DFT results

| Formula | Symmetry | System | lab value | Theory | Remark | Result |
|---|---|---|---|---|---|---|
| SnH<sub>3</sub>Br | Cmc2<sub>1</sub>, orthorhombic | - | - | HSE06+D3 | - | volume per atom 20.6 A^3/atom |
| LiAuH<sub>2</sub> | R-3m, rhombohedral | - | - | GGA-PBEsol | - | calculated E<sub>g</sub>^dir 0.527 eV |
| Cs<sub>2</sub>GeI<sub>4</sub> | I4/mmm, tetragonal | - | - | PET-OMAD-S (machine-learned potential) | - | stiffness matrix element C44 2.30 GPa; ν<sub>H</sub> 0.311 |
| Co<sub>5</sub>Al<sub>6</sub> | Immm, orthorhombic | -0.8% uniaxial deformation along [100] | - | MEAM (force field) | - | strain energy per atom 0.642 meV/atom; uniaxial stress (tension positive) -2.067 GPa |
| W3CrO12 | Cm | at 15 GPa | - | r²SCAN | doubtful | m<sub>h</sub>* (harmonic average over directions) 1.558 m₀ |
| SrGeCl6 | Fm-3m | - | - | rev-vdW-DF2 | - | ν<sub>H</sub> 0.352 |
| La10Ag8ZnCu | I4/mmm | - | - | r²SCAN | - | unit cell dimension a 5.365 Å; unit-cell parameter c 37.90 Å; density ρ 7.246 g/cc; nearest-neighbor distance averaged over all atoms 3.271 Å |
| Ag8Pb | I4/mmm | - | - | LDA | - | calculated band-gap energy 0.00 eV |
| VPtS<sub>3</sub>Se | P3m1, trigonal | spin polarisation off | - | r2SCAN+D3(BJ) | - | unit cell dimension a 3.420 Å; unit-cell parameter c 11.26 Å; density ρ 6.134 g/cc; nearest-neighbor distance averaged over all atoms 2.391 Å |
| FeHf<sub>2</sub>Si<sub>2</sub> | Immm, orthorhombic | - | - | HSE | - | volume per atom 15.3 A^3/atom |
| Ir<sub>8</sub>FeCo | Cmmm, orthorhombic | - | - | MACE-MPA-0 (machine-learned potential) | - | minimum optical phonon frequency ω<sub>min</sub> at the Γ point (imaginary modes negative) 86.27 cm-1 |
| CoPt<sub>3</sub>Ni<sub>4</sub> | Imm2, orthorhombic | - | - | r²SCAN | - | electronic DOS in a window of about ±0.2 eV centered on the Fermi energy 0.892 states/eV per atom; degree of spin polarisation around E<sub>F</sub> -72.10 %; highest spin moment of any atom 2.196 μ_B |
| LaHfSbO<sub>6</sub> | P312, trigonal | - | - | HSE | - | calculated band-gap energy 5.23 eV |
| WIr5Pd2 | Fmmm | - | - | GGA-PBEsol | - | electronic DOS in a window of about ±0.2 eV centered on the Fermi energy 0.882 states/eV per atom |
| YFe | P6<sub>3</sub>/mmc, hexagonal | - | - | PET-OMat-S (machine-learned potential) | without LO-TO splitting | highest-frequency Γ mode without LO–TO splitting 436 cm-1 |
| Co<sub>2</sub>PtNi<sub>3</sub> | P3m1, trigonal | -2.4% equibiaxial strain in (0001) | - | MACE-MPA-0 (machine-learned potential) | - | strain energy per atom 21.10 meV/atom; ⟨σ<sub>∥</sub>⟩ (tension positive) -12.38 GPa |
| PdSi | Pm-3m | - | PdSi (Pnma): density 7.69 g/cm³ | r²SCAN | - | density ρ 7.969 g/cc; nearest-neighbor distance averaged over all atoms 2.631 Å; unit cell dimension a 3.038 Å; minimum distance from Pd to any other atom 2.631 Å |
| IrNi | I4<sub>1</sub>/amd, tetragonal | - | - | SevenNet-0 (machine-learned potential) | - | bulk modulus K 280 GPa |
| PdPt6Ni5 | Immm | - | - | N12 | - | total magnetic moment per atom 0.45 Bohr magnetons per atom |
| body-centered cubic nickel | - | - | Ni (Fm-3m): volume 10.94 Å³/atom (293 K, diffraction) | LDA | - | volume per atom 10.0 A^3/atom |
| YRhZn<sub>4</sub> | F-43m, cubic | - | - | r²SCAN | - | unit cell dimension a 7.185 Å; density ρ 8.117 g/cc; nearest-neighbor distance averaged over all atoms 2.668 Å |
| Cs3KRb2O6 | Imm2 | +2.4% biaxial strain in the (001) plane | - | r²SCAN | - | volume per atom 24.8 A^3/atom |
| La<sub>2</sub>Y<sub>3</sub>PdPt | P-1, triclinic | +0.75% equibiaxial strain in (001) | - | r²SCAN | - | volume per atom 28.7 A^3/atom |
| TiAg<sub>5</sub> | P4/mmm, tetragonal | - | - | MACE-MPA-0 (machine-learned potential) | - | bulk modulus K 87 GPa |
| Sn<sub>5</sub>SiGe<sub>6</sub> | P3m1, trigonal | (0001)-plane biaxial strain: -3%, cell clamped out of plane | - | r²SCAN | - | calculated band-gap energy 0.00 eV |
| Sc<sub>2</sub>MoO<sub>6</sub> | I-42m, tetragonal | - | - | evGW0@r2SCAN | - | calculated E<sub>g</sub>^dir 5.504 eV |
| TiP4 | Cmmm | - | - | rVV10 | - | calculated band-gap energy 0.00 eV |
| YLu<sub>2</sub>TaO<sub>7</sub> | Cmcm, orthorhombic | keeping the LaLu<sub>2</sub>TaO<sub>7</sub> lattice | - | r²SCAN | - | nearest-neighbor distance averaged over all atoms 2.097 Å; mean distance between the yttrium site and the 8 closest atoms 2.503 Å |
| Mg<sub>2</sub>Cd<sub>2</sub>HgTe<sub>5</sub> | Cm, monoclinic | +2% equibiaxial strain in (001) | - | TPSS | - | calculated E<sub>g</sub>^dir 1.052 eV |
| MnAlSn | P4/nmm | spins parallel | - | WC | - | highest spin moment of any atom 1.970 μ_B |
| InGaO<sub>3</sub> | Cmc2<sub>1</sub>, orthorhombic | +2% equibiaxial strain in (010) | unstrained InGaO3 (β-Ga2O3 type, C2/m): band gap 3.3 eV (approximate) | HSE06+D3 | - | calculated band-gap energy 3.18 eV |
| WAg | Pm-3m, cubic | external pressure of 12 GPa | - | PBEsol+SOC | - | electronic DOS in a window of about ±0.2 eV centered on the Fermi energy 1.156 states/eV per atom; average Fermi velocity 3.666 10⁵ m/s |